First-principles data

Compound; Symmetry; Theory; Calculated band gap [eV]; experiment
Cu2Sr3As2F2; R-3m; HSE; 0.77; -
vacancy-ordered double perovskite HfCs2I6; -; HSE; 3.03; -
Tc2Th; Fd-3m; r²SCAN; 0.00; Tc2Th (C-14, P63/mmc): band gap = 0 eV (a metal, no gap)
skutterudite Ru4CeP12; -; r²SCAN; 0.41; optical gap = 0.2 eV (filled skutterudite, optical)
ScCuTeSe; P2_1/m; HSE; 0.87; -
Li9Na3As4; Pm-3m; HSE; 1.48; -
In2BaTe4; I422; r2SCAN+rVV10; 1.17; -
Al3InP4; R3m; HSE; 1.82; -
HgAu2P2; Cmcm; r²SCAN; 0.00; -
YbCa3S4; Pm-3m; HSE; 1.44; -
Cs2PdAt6; I4/mmm; HSE; 0.57; -
GaZnAgTe3; C222_1; DD-RSH-CAM with spin-orbit coupling; 1.54; -
LaInO2; R-3m; r²SCAN; 1.69; -
Hg2P2Se6; R-3; HSE06+D3; 1.70; -
IrLi2N; Immm; r²SCAN; 0.00; -
Sr3Ge2O4Te3; R3m; HSE; 2.31; -
SnHg2F6; P-1; HSE; 3.39; -
Li5N2H2Br; I4/mmm; r²SCAN; 2.62; -
Sr7ClF13; P-6; HSE; 7.91; -
rhombohedral CeBaO3; -; r²SCAN; 2.52; CeBaO3 (Pnma): optical gap = 3.1 eV (powder, onset of absorption edge, air-annealed, optical transmission)
BiCaO2Br; I4mm; r2SCAN+rVV10; 2.67; -
ice XIc (H2O); -; r2SCAN+D4; 6.20; H2O (ice, P63/mmc): optical gap = 7.4 eV (ultraviolet absorption edge)
K3Sn3Sb2As; Cmc21; HSE; 0.90; -
RhSeCl; P6_3mc; GW (G0W0 from r2SCAN); 2.23; band gap = 1.4 eV (powder, 295 K, transmission EELS onset)